Calculated properties

Task: estimate the rVV10 result for PbFBr (P2_1/m).
Answer: b-axis length 4.529 Å, c lattice constant 6.632 Å, crystallographic density Dx 6.226 g cm⁻³, avg. NN distance rNN 2.630 Å and average nearest-neighbor distance around Pb (CN = 3) 2.436 Å

Q: What does r2SCAN give for calcium metavanadate (C2/m) (uniaxially strained by +0.5% along [001])?
A: The b-axis length is 3.632 Å, the c lattice constant is 7.168 Å, the crystallographic density Dx is 3.090 g cm⁻³, the avg. NN distance rNN is 1.774 Å, the shortest center-to-vertex distance in the O coordination polyhedron is 1.621 Å and the maximum first-shell O–neighbour separation r_max is 1.988 Å.
Experiment gives CaV2O6 (C2/m) a = 10.063, b = 3.674, c = 7.04 Å (powder, synchrotron X-ray diffraction, on the paper's own axes).

Task: estimate the HSE06+D3 result for ClF (P21/c).
Answer: b-axis length 4.000 Å, crystallographic density Dx 2.108 g cm⁻³, avg. NN distance rNN 1.624 Å, β angle of the conventional unit cell 104.9 degrees, shortest center-to-vertex distance in the Cl coordination polyhedron 1.624 Å and maximum first-shell Cl–neighbour separation r_max 1.624 Å

Task: estimate the r2SCAN+D3(BJ) result for PtSeSO8 (Cm) (+1.6% (010) biaxial strain) (remark: doubtful).
Answer: b-axis length 6.537 Å